gray tin (Sn) was studied in GGA-PBEsol, where its volume equals 35 Å³ per atom. In experiments on it, the volume is 34.19 Å³/atom (diffraction). Within GGA-PBE, MnVInB2 [C2/m] (remark: doubtful) is found to have a volume of 11 Å³ per atom. Within EAM (force field), ordered W0.875Mo0.125 [P-4m2] is found to have a volume of 17 Å³ per atom. Within LDA, α-cristobalite SiO2 is found to have a volume of 14 Å³ per atom. In experiments on it, the volume is 14.40 Å³/atom (338 K, diffraction).